First-principles data

compound & space group & case & functional & remark & result & expt. \\
\hline
trigonal AlGaB₂N₄ & P3m1, No. 156 & under biaxial strain of +1.5% in the (0001) plane & DFT (PBE) & - & theoretical E_gap 3.20 eV & - \\
orthorhombic Ga₂B₂N₃P & Pmm2, No. 25 & - & PBE+D3(BJ) & - & distance from gallium to the furthest atom in its first coordination sphere 1.981 Å & - \\
antifluorite Li₂S & Fm3̄m, No. 225 & - & PBE+D4 & - & CBM effective mass 0.40 mₑ & - \\
calcite-type GaBO₃ & - & under biaxial strain of +1% in the (101̄0) plane & r2SCAN meta-GGA & - & CBM effective mass 0.56 mₑ & - \\
Na3RbF4 & Pm-3m & - & DFT-LDA & - & CBM effective mass 0.54 mₑ & - \\
trigonal Zn₃MgO₄ & P3m1, No. 156 & under biaxial strain of +1% in the (0001) plane & GW (G0W0@PBEsol) & - & theoretical E_gap 2.53 eV & Zn3MgO4 (alloy, P63mc): band gap 3.83 eV (film, optical absorption) \\
tetragonal Cu₂CaSrO₄ & P4/mmm, No. 123 & - & MACE-MPA-0 (machine-learned potential) & - & heat of formation -1.88 eV per atom & - \\
tetragonal PtCoRuSi₆ & I4mm, No. 107 & - & PET-OMat-S (machine-learned potential) & - & heat of formation -0.41 eV per atom & - \\
NaCO2 & P21/c & - & WC & - & volume per atom 11.9 Å³/atom & volume 11.71 Å³/atom (140 K, diffraction) \\
monoclinic Fe₄ScLuO₈ & C2/m, No. 12 & - & HSEsol & not the ground state & magnetic moment per atom 1.29 μB/atom & - \\
orthorhombic WTiO₅ & Pmc2₁, No. 26 & - & DFT (PBEsol) & - & distance from tungsten to the furthest atom in its first coordination sphere 1.880 Å & - \\
PbGeTi2O6 & I4mm & -3% biaxial strain in the (001) plane & PBE+rVV10L & - & directionally averaged hole effective mass (harmonic mean) 0.870 mₑ & - \\